{"formula": "BaSrAgZn", "sg": "R3m", "xc": "DFT-HSE06", "ΔE_f [eV per atom]": -0.2}
{"formula": "RhAsTe", "sg": "P2₁3", "xc": "DFT-r2SCAN", "calculated bandgap [eV]": 0.7}
{"formula": "cubic barium fluoride", "sg": "Fm3̄m", "case": "starting from the CaF2 prototype", "xc": "AFQMC", "volume per atom [Å³/atom]": 20, "expt.": "volume = 19.86 Å³/atom (diffraction)"}
{"formula": "TlSiS3", "sg": "P-31m", "case": "+1.5% biaxial strain in the (0001) plane, other dimensions held", "xc": "vdW-DF3-opt1", "remark": "without LO-TO splitting", "highest phonon wavenumber at q = 0 (without LO–TO splitting) [cm-1]": 503}
{"formula": "Hg₂Zn₄S₃Se₃", "sg": "P3m1", "xc": "sX-LDA", "calculated E_g^dir [eV]": 1.303}
{"formula": "ScGaN₂", "sg": "P3̄m1", "xc": "AK13", "calculated E_g^dir [eV]": 1.623}
{"formula": "CuAl5", "sg": "P4/mmm", "xc": "DFT-PBEsol", "volume per atom [Å³/atom]": 15}
{"formula": "Na₂HgSe₂", "sg": "I4/mmm", "case": "ε_biax = +1.6% in the (001) plane", "xc": "DFT-r2SCAN", "volume per atom [Å³/atom]": 30}
{"formula": "Hf2CuAs4", "sg": "P-4m2", "xc": "MACE-MPA-0 (machine-learned potential)", "volume per atom [Å³/atom]": 18}
{"formula": "Al₄NAs₂P", "sg": "I4̄", "xc": "DFT-HSE06", "frequency of the lowest Γ-point optical mode (negative values denote imaginary frequencies) [cm-1]": 129.8}
{"formula": "AgZnVSO₃", "sg": "P1", "xc": "DFT-PBEsol", "ε(0)": 10}
{"formula": "MgZn₄O₅", "sg": "R3̄m", "xc": "DFT (LDA)", "remark": "doubtful", "hole effective mass m_h* harmonically averaged over directions [m_0]": 1.053}
{"formula": "SnReS₄", "sg": "R3m", "xc": "r²SCAN+rVV10", "ΔE_f [eV per atom]": -0.3}
{"formula": "Cd2SnSiSb4", "sg": "I-4", "xc": "TASK", "CBM effective mass [m_0]": 0.04}
{"formula": "BiSb₃Se₆", "sg": "Pm", "xc": "PET-OMat-S+D3(BJ) (machine-learned potential)", "remark": "without LO-TO splitting", "highest phonon wavenumber at q = 0 (without LO–TO splitting) [cm-1]": 202}
{"formula": "Ga₄Al₃P₃Sb₄", "sg": "R3m", "case": "under +2.25% shear between [0001] and [11̄00]", "xc": "DFT-r2SCAN", "⟨d_NN⟩ [Å]": 2.470, "minimum first-shell distance around Al [Å]": 2.366, "distance from Al to its farthest first-shell neighbor [Å]": 2.672}